Calculated properties

Calculations on MnFePd2Ni4 in P4/mmm with PET-OMat-S (machine-learned potential) yield an E_f of -0.10 eV/atom.
Calculations on NbMo2SiC4 in P3m1 (P3m1 site ordering, fraction of unlike pairs = 30%) with PET-OMat-S (machine-learned potential) yield an E_f of 0.27 eV/atom.
Calculations on Sc4Ir3RhPt4Zn4 in P-43m with SCAN+rVV10 yield an E_f of -0.89 eV/atom.
Calculations on Fe4Pt3Ag2 in C2/m with SevenNet-0 (machine-learned potential) yield an E_f of 0.05 eV/atom.
With LAK, we obtain for PbV2O6 in P-31m (remark: doubtful: it includes the strain energy of another functional's geometry) an E_f of -2.36 eV/atom. Experiment gives PbV2O6 (Pnma) a formation enthalpy of -1842 kJ/mol, or -2.121 eV/atom (room-temperature solution calorimetry).
With rev-vdW-DF2, we obtain for CsScTe2 in P63/mmc (remark: doubtful: it includes the strain energy of another functional's geometry) an E_f of -1.32 eV/atom.
With r2SCAN+rVV10, we obtain for MnCdS2 in P-4m2 (remark: not the ground state) an E_f of -0.77 eV/atom.
With r²SCAN, we obtain for CsNa2VO4 in I-42m an E_f of -2.31 eV/atom.
Calculations on Zr3CO in R-3 with MS0 yield an E_f of -1.49 eV/atom.
Calculations on Pb2CdSnTe4 in P2/m with LDA (remark: doubtful: it includes the strain energy of another functional's geometry) yield an E_f of -0.27 eV/atom.
With PBEsol, we obtain for YPt2Ge2 in I4/mmm an E_f of -0.84 eV/atom.
With PBEsol, we obtain for Sn7Ge5C2 in Cm an E_f of 0.38 eV/atom.
With PBEsol+D3(BJ), we obtain for Ga3Sn5 in Pmmm (remark: doubtful: it includes the strain energy of another functional's geometry) an E_f of -0.03 eV/atom.
Calculations on Ta3Si5Ge in C2 with r2SCAN-L yield an E_f of -0.30 eV/atom.
Calculations on AsAlNSb in P3m1 with PBEsol yield an E_f of 0.36 eV/atom.
Calculations on Cu2HgSnSSe3 in Amm2 with SCAN (remark: doubtful: it includes the strain energy of another functional's geometry) yield an E_f of -0.25 eV/atom.